Computed values

ordered WS$_{0.5}$Te$_{1.5}$ in P3m1; DFT-PBE; calculated minimum direct energy gap: 0.416 eV
Al$_4$Br$_7$ in R$\bar{3}$m, in the In$_4$Br$_7$ lattice; HSE06@PBE; calculated minimum direct energy gap: 3.141 eV
ordered Ge$_{1.5}$Si$_{1.5}$N$_4$ in R3; DFT-PBE; calculated minimum direct energy gap: 2.910 eV
BaCaHf$_2$O$_6$ in Pm; PBE0+D3(BJ); calculated minimum direct energy gap: 6.218 eV
inverse spinel Mg$_2$SnO$_4$ in Imma; HSE06@PBE; calculated minimum direct energy gap: 4.425 eV
PbGeCO$_6$ in P2, at 2.5 GPa; mBJ; calculated minimum direct energy gap: 2.402 eV
WTe$_2$, 2D sheet; HSE06@PBE; calculated minimum direct energy gap: 1.839 eV
zinc-blende CdS in F-43m, -1.5% biaxial strain in the (001) plane; DFT-PBEsol; calculated minimum direct energy gap: 0.878 eV [measured: unstrained CdS (sphalerite, F-43m): band gap 2.42 eV (298 K)]
Cu$_2$In$_2$SSe$_3$ in C2; PW91 (remark: doubtful: the gap is so narrow that the bands may be crossed or inverted); calculated minimum direct energy gap: 0.027 eV [measured: CuInS0.5Se1.5 (alloy, I-42d): band gap 1.0 eV (film, spray pyrolysis)]
BaSrTi$_2$O$_6$ in Cm, under biaxial strain of -1% in the (001) plane; DFT-PBE; calculated minimum direct energy gap: 2.338 eV [measured: BaSrTi2O6 (alloy, Pm-3m): smallest direct gap 3.96 eV (film, optical transmittance)]
BaPbZrHfO6 in I-4; HSE06@PBE; calculated minimum direct energy gap: 5.067 eV
SrSe in Fm$\bar{3}$m, in the SrS lattice; PBE+D3(BJ); calculated minimum direct energy gap: 2.429 eV [measured: unstrained SrSe (Fm-3m): smallest direct gap 4.47 eV (single crystal, optical spectra)]
Y$_2$CaSe$_4$ in Fd$\bar{3}$m; HSE06@PBE; calculated minimum direct energy gap: 3.123 eV
AlB3N4 in P-6m2; r2SCAN+D4; calculated minimum direct energy gap: 3.085 eV
pyrophanite (MnTiO$_3$) in R$\bar{3}$, under biaxial strain of -1.5% in the (0001) plane; DFT-HSE06; calculated minimum direct energy gap: 3.074 eV; maximum site-projected spin moment: 4.478 μ_B [measured: unstrained MnTiO3 (R-3): ordered moment 4.529 μB (for Mn, 5 K, neutron powder diffraction)]
ZrSiO4 in P2; HSE06@PBE; calculated minimum direct energy gap: 6.672 eV
TlVCGe in R3m; LAK; calculated minimum direct energy gap: 0.980 eV
InCsI2 in P-3m1; DFT-PBE; calculated minimum direct energy gap: 2.558 eV
BaS$_2$ in I4/mmm; DFT (LDA); calculated minimum direct energy gap: 1.063 eV
Na$_3$Cl$_2$Br in I4/mmm, under biaxial strain of +3% in the (110) plane; HSE06@PBE; calculated minimum direct energy gap: 5.689 eV
chalcopyrite AgGaS$_2$; revTPSS; calculated minimum direct energy gap: 0.962 eV [measured: band gap 2.62 eV (298 K)]
Ga5AlAs6 in R3, +1.2% biaxial strain in the (0001) plane; DFT-HSE06; calculated minimum direct energy gap: 1.011 eV
Cs$_2$CuAsCl$_6$ in Fm$\bar{3}$m, in the Cs$_2$CuAsBr$_6$ lattice; DFT-HSE06; calculated minimum direct energy gap: 2.776 eV
ScYO3 in R-3c, at 5 GPa; DFT-PBE; calculated minimum direct energy gap: 3.452 eV